DFT results

Within PBE+U, Na2CrO2F (No. 164) is found to have a lattice parameter a of 3.087 Å and a length of lattice vector c of 16.34 Å.
Within DFT-PBEsol, TiMoN2O2 (No. 12) (-1% biaxial strain parallel to (010)) is found to have a lattice parameter a of 12.56 Å, a b-axis length of 3.746 Å, a length of lattice vector c of 6.527 Å, a D_calc of 4.612 g cm⁻³, a mean distance to the closest neighbouring atom of 1.847 Å and a shortest O nearest-neighbour distance of 1.797 Å.
Ag2Al3 (P-3m1) was studied in DFT-r2SCAN, where its lattice parameter a equals 4.352 Å, its length of lattice vector c equals 5.373 Å, its D_calc equals 5.590 g cm⁻³, its mean distance to the closest neighbouring atom equals 2.586 Å, its shortest Al nearest-neighbour distance equals 2.562 Å and its maximum first-shell bond length around aluminum equals 3.139 Å.
CrVSe4 (No. 74) was studied in DFT-PBE, where its lattice parameter a equals 6.876 Å, its b-axis length equals 7.334 Å, its length of lattice vector c equals 10.01 Å, its D_calc equals 5.511 g cm⁻³, its mean distance to the closest neighbouring atom equals 2.501 Å and its shortest Se nearest-neighbour distance equals 2.496 Å.
Within DFT-PBEsol, InGaAl2P4 (No. 160) is found to have a lattice parameter a of 3.932 Å, a length of lattice vector c of 38.61 Å, a D_calc of 3.493 g cm⁻³, a mean distance to the closest neighbouring atom of 2.379 Å, a shortest Al nearest-neighbour distance of 2.352 Å and a maximum first-shell bond length around aluminum of 2.390 Å.
CaTaNb2O6 (No. 38) (-3% biaxial strain parallel to (100)) was studied in DFT-PBEsol, where its lattice parameter a equals 2.955 Å, its b-axis length equals 11.34 Å, its length of lattice vector c equals 7.103 Å, its D_calc equals 7.015 g cm⁻³, its mean distance to the closest neighbouring atom equals 2.001 Å and its shortest Nb nearest-neighbour distance equals 1.903 Å.
InPS2Te2 (No. 5) (-1% biaxial strain parallel to (001)) was studied in PBE+D3(BJ), where its lattice parameter a equals 8.489 Å, its length of lattice vector c equals 5.721 Å, its D_calc equals 4.441 g cm⁻³, its mean distance to the closest neighbouring atom equals 2.308 Å, its shortest Te nearest-neighbour distance equals 2.517 Å and its maximum first-shell bond length around tellurium equals 2.781 Å.
CoNiIn5Sn (No. 99) (external pressure of 1.5 GPa) was studied in DFT-PBEsol, where its lattice parameter a equals 3.058 Å, its length of lattice vector c equals 16.94 Å, its D_calc equals 8.496 g cm⁻³, its mean distance to the closest neighbouring atom equals 2.777 Å and its average Ni-site bond length (12 nearest neighbors) equals 2.820 Å.
TiWZn6 (No. 123) (+2% biaxial strain parallel to (001)) was studied in DFT (LDA), where its lattice parameter a equals 3.849 Å, its length of lattice vector c equals 7.466 Å, its D_calc equals 9.366 g cm⁻³, its mean distance to the closest neighbouring atom equals 2.680 Å, its shortest Zn nearest-neighbour distance equals 2.680 Å and its maximum first-shell bond length around zinc equals 2.722 Å.
Within DFT-PBEsol, TaNb3P4 (C2) (-1.5% biaxial strain in the (010) plane) is found to have a lattice parameter a of 4.621 Å, a b-axis length of 11.45 Å, a length of lattice vector c of 4.621 Å, a D_calc of 7.927 g cm⁻³, a mean distance to the closest neighbouring atom of 2.501 Å and a shortest Nb nearest-neighbour distance of 2.501 Å.
Within DFT-PBEsol, cotunnite (PbCl2) (+1.6% [100] uniaxial strain) is found to have a lattice parameter a of 7.667 Å, a b-axis length of 4.454 Å, a length of lattice vector c of 9.059 Å, a D_calc of 5.971 g cm⁻³, a mean distance to the closest neighbouring atom of 2.843 Å and a shortest Cl nearest-neighbour distance of 2.826 Å. In the lab, PbCl2 (Pnma) shows a = 7.605 Å (compiled crystal data, on the paper's own axes). In the lab, unstrained PbCl2 (cotunnite, Pnma) shows a density of 5.84 g/cm³.
CoCuSn2 (No. 164) (-1.6% biaxial strain parallel to (11-20)) was studied in DFT-PBEsol, where its lattice parameter a equals 3.945 Å, its length of lattice vector c equals 4.962 Å, its D_calc equals 8.789 g cm⁻³, its mean distance to the closest neighbouring atom equals 2.519 Å, its shortest Cu nearest-neighbour distance equals 2.481 Å and its maximum first-shell bond length around copper equals 2.664 Å.
Within DFT-PBEsol, α-WSi2 (-1.2% [110] uniaxial strain) is found to have a lattice parameter a of 3.187 Å, a length of lattice vector c of 7.836 Å, a D_calc of 10.02 g cm⁻³, a mean distance to the closest neighbouring atom of 2.588 Å, a shortest Si nearest-neighbour distance of 2.588 Å and a maximum first-shell bond length around silicon of 2.625 Å. Experiment gives unstrained WSi2 (MoSi2 type (C11b), I4/mmm) a density of 9.75 g/cm³ (X-ray density). Experiment gives unstrained WSi2 (tetragonal, I4/mmm) a = 3.21, c = 7.829 Å.
Within DFT-PBE, alpha-CdSO4 is found to have a lattice parameter a of 6.571 Å, a b-axis length of 4.870 Å, a length of lattice vector c of 4.898 Å, a D_calc of 4.418 g cm⁻³, a mean distance to the closest neighbouring atom of 1.624 Å and a shortest O nearest-neighbour distance of 1.483 Å. Experimentally, it has a = 6.558, b = 4.698, c = 4.719 Å (diffraction, on the paper's own axes) and a density of 4.691 g/cm³ (orthorhombic).
Within DFT-PBEsol, HfZr2TiO8 (C222) (-0.8% uniaxial strain along [001]) is found to have a lattice parameter a of 5.581 Å, a b-axis length of 10.42 Å, a length of lattice vector c of 5.520 Å, a D_calc of 5.553 g cm⁻³, a mean distance to the closest neighbouring atom of 2.003 Å and a shortest Zr nearest-neighbour distance of 2.029 Å.
Pd3NiGe2Si2 (No. 6) was studied in DFT-PBEsol, where its lattice parameter a equals 5.553 Å, its b-axis length equals 3.464 Å, its length of lattice vector c equals 6.051 Å, its D_calc equals 8.264 g cm⁻³, its mean distance to the closest neighbouring atom equals 2.401 Å and its lattice angle β of the conventional cell equals 90.03 °.
SnC (No. 186) (-1.5% [1-100] uniaxial strain) was studied in DFT-PBEsol, where its lattice parameter a equals 3.516 Å, its length of lattice vector c equals 11.63 Å, its D_calc equals 6.903 g cm⁻³, its mean distance to the closest neighbouring atom equals 2.162 Å, its shortest Sn nearest-neighbour distance equals 2.161 Å and its maximum first-shell bond length around tin equals 2.179 Å.
SnSiO4 (P2) (+0.8% biaxial strain in the (010) plane) was studied in DFT-PBEsol, where its lattice parameter a equals 5.785 Å, its b-axis length equals 5.231 Å, its length of lattice vector c equals 8.468 Å, its D_calc equals 4.139 g cm⁻³, its mean distance to the closest neighbouring atom equals 1.720 Å and its shortest Si nearest-neighbour distance equals 1.625 Å.
Within DFT-r2SCAN, HfTiNb2N4 (No. 10) is found to have a lattice parameter a of 5.353 Å, a b-axis length of 3.104 Å, a length of lattice vector c of 5.434 Å, a D_calc of 9.123 g cm⁻³, a mean distance to the closest neighbouring atom of 2.172 Å and a lattice angle β of the conventional cell of 109.3 °.
Within DFT-PBE, magnesite (MgCO3) (No. 167) is found to have a lattice parameter a of 4.685 Å, a length of lattice vector c of 15.18 Å, a D_calc of 2.912 g cm⁻³, a mean distance to the closest neighbouring atom of 1.463 Å, a shortest Mg nearest-neighbour distance of 2.126 Å and a maximum first-shell bond length around magnesium of 2.126 Å. Experimentally, it has a = 4.634, c = 15.019 Å and a density of 3.04 g/cm³ (298 K).
MnCoNi6 (C2/m) (+0.5% biaxial strain in the (001) plane) was studied in DFT-PBE, where its lattice parameter a equals 7.963 Å, its b-axis length equals 3.568 Å, its length of lattice vector c equals 7.065 Å, its D_calc equals 8.622 g cm⁻³, its mean distance to the closest neighbouring atom equals 2.481 Å and its shortest Co nearest-neighbour distance equals 2.479 Å.
RbKAl2F8 (No. 65) was studied in DFT-PBEsol, where its lattice parameter a equals 7.192 Å, its b-axis length equals 7.193 Å, its length of lattice vector c equals 6.241 Å, its D_calc equals 3.400 g cm⁻³ and its mean distance to the closest neighbouring atom equals 1.979 Å.
TiSiC2 (No. 156) (-1% biaxial strain parallel to (0001)) was studied in DFT-PBEsol, where its lattice parameter a equals 3.147 Å, its length of lattice vector c equals 10.64 Å, its D_calc equals 3.639 g cm⁻³, its mean distance to the closest neighbouring atom equals 1.927 Å, its shortest C nearest-neighbour distance equals 1.889 Å and its maximum first-shell bond length around carbon equals 2.074 Å.
Within PBE+U, Na2ScNiF7 (No. 74) is found to have a lattice parameter a of 7.423 Å, a b-axis length of 10.58 Å and a length of lattice vector c of 7.635 Å. Experimentally, it has a = 7.312, b = 10.328, c = 7.478 Å (powder, on the paper's own axes).